DFT results

At the DFT (PBEsol) level, BaSb2O6 (space group P-31m, no. 162) shows a D_calc of 5.587 g/cm3, a mean nearest-neighbor separation of 2.085 angstrom, an a of 5.335 angstrom, a unit-cell parameter c of 5.750 angstrom and an average distance from the Ba site to its 6 nearest neighbors of 2.689 angstrom. Experimentally, it has a = 5.304, c = 5.76 Å (lower of two quoted experimental values).

At the PBE+D3(BJ) level, Pd3Bi2AlCl2 (space group I-4m2, no. 119) shows a D_calc of 7.958 g/cm3, a mean nearest-neighbor separation of 2.699 angstrom, an a of 3.620 angstrom, a unit-cell parameter c of 26.60 angstrom and an average distance from the Cl site to its 2 nearest neighbors of 2.774 angstrom.

At the DFT (PBEsol) level, GePbCSn (space group R3m) shows a D_calc of 7.656 g/cm3, a mean nearest-neighbor separation of 2.422 angstrom, an a of 3.584 angstrom, a unit-cell parameter c of 48.03 angstrom and a mean radius of the first coordination shell around the lead site of 2.267 angstrom.

At the DFT (r2SCAN) level, PbSi3CGe3 (space group R3m, no. 160) shows a D_calc of 5.396 g/cm3, a mean nearest-neighbor separation of 2.200 angstrom, an a of 7.621 angstrom, a unit-cell parameter c of 9.569 angstrom and an average distance from the Pb site to its 4 nearest neighbors of 2.546 angstrom.

At the DFT (PBEsol) level, Sc3Ga2N5 (space group C2/m, no. 12) shows a D_calc of 5.426 g/cm3, a mean nearest-neighbor separation of 2.164 angstrom, an a of 10.16 angstrom, a cell length b of 3.109 angstrom, a unit-cell parameter c of 7.599 angstrom and a lattice parameter β (conventional cell) of 118.6 deg.

According to DFT (PBEsol), Pb2ZrSnO6 (space group P4mm) (at 7.5 GPa) has a D_calc of 8.913 g/cm3, a mean nearest-neighbor separation of 2.117 angstrom and a smallest separation between any lead atom and another atom of 2.578 angstrom.

At the DFT (PBEsol) level, FeCr2S4 (space group Fd-3m, no. 227) (ε_[110] = -1.2%, uniaxial) shows a D_calc of 4.219 g/cm3, a mean nearest-neighbor separation of 2.252 angstrom, a shortest Fe–neighbor distance in the first coordination shell of 2.209 angstrom, a longest Fe–X distance (X = first-shell neighbor) of 2.215 angstrom and an average Poisson strain of 0.355 %. As measured, unstrained FeCr2S4 (spinel, Fd-3m) has a density of 3.83 g/cm³ (experimental density).

At the rev-vdW-DF2 level, PbMn2GeO6 (space group P4mm, no. 99) shows a D_calc of 6.821 g/cm3, a mean nearest-neighbor separation of 1.930 angstrom, an a of 3.722 angstrom, a unit-cell parameter c of 8.534 angstrom and a mean radius of the first coordination shell around the manganese site of 1.738 angstrom.

At the DFT (PBEsol) level, HfSiO4 (space group P2) shows a D_calc of 4.547 g/cm3, a mean nearest-neighbor separation of 1.709 angstrom, an a of 5.580 angstrom, a cell length b of 5.764 angstrom, a unit-cell parameter c of 9.346 angstrom and a lattice parameter β (conventional cell) of 99.56 deg. In experiments on HfSiO4 (hafnon, zircon type, I41/amd), the density is 7 g/cm³.

At the DFT (r2SCAN) level, Na2La2Zr3O10 (space group I4/mmm) shows a D_calc of 5.062 g/cm3, a mean nearest-neighbor separation of 2.108 angstrom, an a of 4.049 angstrom, a unit-cell parameter c of 30.31 angstrom and a mean radius of the first coordination shell around the zirconium site of 2.050 angstrom.

According to DFT (PBEsol), rock-salt SiC (space group Fm-3m) (+3% biaxial strain in the (001) plane) has a D_calc of 3.903 g/cm3, a mean nearest-neighbor separation of 1.973 angstrom, a shortest C–neighbor distance in the first coordination shell of 1.973 angstrom, a longest C–X distance (X = first-shell neighbor) of 2.079 angstrom and an out-of-plane strain normal to (001) of -2.234 %. In the lab, unstrained SiC (α (mainly 6H), P63mc) shows a density of 3216 kg/m³ (ceramic, hot-pressed, Al-based sintering aid).

At the DFT (PBE) level, SrCaHfAlO6 (space group F-43m) shows a D_calc of 5.764 g/cm3, a mean nearest-neighbor separation of 2.094 angstrom, an a of 7.908 angstrom and an average distance from the Al site to its 6 nearest neighbors of 1.898 angstrom.

According to DFT (r2SCAN), TaTi2IrO8 (space group Pmmm) has a D_calc of 7.548 g/cm3, a mean nearest-neighbor separation of 1.966 angstrom, an a of 3.066 angstrom, a cell length b of 6.517 angstrom, a unit-cell parameter c of 6.571 angstrom and an average distance from the Ir site to its 6 nearest neighbors of 2.040 angstrom.

At the DFT (PBEsol) level, Hf3Sn3N8 (space group R3, no. 146) shows a D_calc of 7.870 g/cm3, a mean nearest-neighbor separation of 2.039 angstrom, an a of 10.60 angstrom, a unit-cell parameter c of 6.530 angstrom and an average distance from the Sn site to its 4 nearest neighbors of 2.055 angstrom.

According to DFT (PBEsol), CdZnTe2 (space group R-3m) has a D_calc of 7.241 g/cm3, a mean nearest-neighbor separation of 2.883 angstrom, an a of 4.107 angstrom, a unit-cell parameter c of 20.39 angstrom and an average distance from the Cd site to its 6 nearest neighbors of 2.991 angstrom.

At the DFT (PBE) level, MoN (space group P63mc, no. 186) (P = 10 GPa, initial structure: wurtzite) shows a D_calc of 7.971 g/cm3, a mean nearest-neighbor separation of 1.965 angstrom and a smallest separation between any molybdenum atom and another atom of 1.965 angstrom. When MoN (hexagonal) at ambient pressure is measured, the density is 9.2 g/cm³ (298 K).

At the DFT (PBEsol) level, Cd3SSeTe (space group Cc, no. 9) shows a D_calc of 5.526 g/cm3, a mean nearest-neighbor separation of 2.594 angstrom, an a of 7.504 angstrom, a cell length b of 13.03 angstrom, a unit-cell parameter c of 7.500 angstrom and a lattice parameter β (conventional cell) of 109.3 deg.

At the DFT (PBEsol) level, Mn4InAlB4 (space group Cmmm, no. 65) (collinear AFM, moments changing sign from one (001) plane to the next) shows a D_calc of 7.016 g/cm3 and a mean nearest-neighbor separation of 2.024 angstrom.

At the PBE+D3(BJ) level, PbZnSe2 (space group P-6m2, no. 187) shows a D_calc of 5.805 g/cm3, a mean nearest-neighbor separation of 2.583 angstrom, an a of 4.059 angstrom, a unit-cell parameter c of 17.26 angstrom and an average distance from the Zn site to its 3 nearest neighbors of 2.399 angstrom.

According to DFT (r2SCAN), InGa4Sb5 (space group R3m) has a D_calc of 5.521 g/cm3, a mean nearest-neighbor separation of 2.671 angstrom, an a of 4.401 angstrom, a unit-cell parameter c of 53.94 angstrom and an average distance from the Ga site to its 4 nearest neighbors of 2.676 angstrom.

According to DFT-LDA, TiOH2 (space group P4/mmm, no. 123) has a D_calc of 2.284 g/cm3, a mean nearest-neighbor separation of 1.816 angstrom, an a of 3.629 angstrom, a unit-cell parameter c of 3.638 angstrom and an average distance from the H site to its 2 nearest neighbors of 1.814 angstrom.

At the DFT (PBEsol) level, L21 Rh2NiSn shows a D_calc of 11.11 g/cm3, a mean nearest-neighbor separation of 2.650 angstrom, an a of 6.119 angstrom and an average distance from the Ni site to its 8 nearest neighbors of 2.650 angstrom. When it is measured, a = 6.136 Å (L2_1 Heusler, 293 K).

At the DFT (PBEsol) level, wurtzite CdTe (space group P63mc, no. 186) shows a D_calc of 5.884 g/cm3, a mean nearest-neighbor separation of 2.801 angstrom, an a of 4.569 angstrom, a unit-cell parameter c of 7.495 angstrom and an average distance from the Te site to its 4 nearest neighbors of 2.802 angstrom. In experiments on it, the density is 5.9 g/cm³ (wurtzite, 300 K) and a = 4.57, c = 7.47 Å (wurtzite, 298 K).

At the DFT (r2SCAN) level, Zn4Se2TeS (space group Pmm2) shows a D_calc of 5.174 g/cm3 and a mean nearest-neighbor separation of 2.422 angstrom.

At the DFT (PBE) level, MoCu2Al (space group F-43m, no. 216) shows a D_calc of 7.482 g/cm3, a mean nearest-neighbor separation of 2.622 angstrom, an a of 6.055 angstrom and an average distance from the Mo site to its 8 nearest neighbors of 2.622 angstrom.

According to DFT (PBE), Ga3Al3P5Sb (space group P3m1) has a D_calc of 3.526 g/cm3, a mean nearest-neighbor separation of 2.409 angstrom, an a of 3.961 angstrom, a unit-cell parameter c of 19.64 angstrom and an average distance from the P site to its 4 nearest neighbors of 2.408 angstrom.

According to DFT (PBEsol), Sr2ZrSnO6 (space group I4/m, no. 87) has a D_calc of 5.914 g/cm3, a mean nearest-neighbor separation of 2.169 angstrom, an a of 5.720 angstrom, a unit-cell parameter c of 8.258 angstrom and an average distance from the Sn site to its 6 nearest neighbors of 2.061 angstrom.

At the DFT (PBE) level, HfMoO4F2 (space group Pmmm, no. 47) shows a D_calc of 4.939 g/cm3, a mean nearest-neighbor separation of 1.927 angstrom, an a of 3.896 angstrom, a cell length b of 4.121 angstrom, a unit-cell parameter c of 7.881 angstrom and an average distance from the Hf site to its 6 nearest neighbors of 2.044 angstrom.

According to DFT (r2SCAN), Ge7C (space group Pmn21, no. 31) has a D_calc of 5.439 g/cm3, a mean nearest-neighbor separation of 2.236 angstrom, an a of 3.821 angstrom, a cell length b of 12.60 angstrom, a unit-cell parameter c of 6.600 angstrom and an average distance from the C site to its 4 nearest neighbors of 2.152 angstrom.

At the DFT (PBE) level, In2GaSbAs2 (space group P3m1, no. 156) shows a D_calc of 5.307 g/cm3, a mean nearest-neighbor separation of 2.619 angstrom, an a of 4.384 angstrom, a unit-cell parameter c of 10.73 angstrom and an average distance from the Sb site to its 4 nearest neighbors of 2.734 angstrom.

According to DFT (PBE), LiAg2Cd (space group Fm-3m, no. 225) has a D_calc of 7.697 g/cm3, a mean nearest-neighbor separation of 2.863 angstrom, an a of 6.613 angstrom and an average distance from the Cd site to its 8 nearest neighbors of 2.863 angstrom.

According to DFT (PBE), Sr7CaZr8O24 (space group Pm-3m, no. 221) has a D_calc of 5.058 g/cm3, a mean nearest-neighbor separation of 2.256 angstrom, an a of 8.341 angstrom and an average distance from the Zr site to its 6 nearest neighbors of 2.085 angstrom.